Hg2Cd4S3Se3 [P3m1] / HSE06 / lattice parameter a 4.266 Å / unit-cell parameter c 20.89 Å / crystallographic density Dx 5.974 g cm⁻³ / average nearest-neighbor distance ⟨dNN⟩ 2.588 Å / shortest bond length from Se to its first coordination sphere 2.635 Å / d_max from Se to its first coordination shell 2.674 Å
Hg₃STe₂ [P1, triclinic] / HSE06 / cell volume per atom 33 Å3/atom
Ni₄Mo₃WO₁₆ [C2, monoclinic] / HSE12 / maximum atom-resolved spin moment 1.749 μB
lonsdaleite germanium, +3% equibiaxial strain in (11-20) / rSCAN / cell volume per atom 24 Å3/atom; vs expt.: unstrained Ge (Fd-3m): volume = 22.63 Å³/atom (diffraction)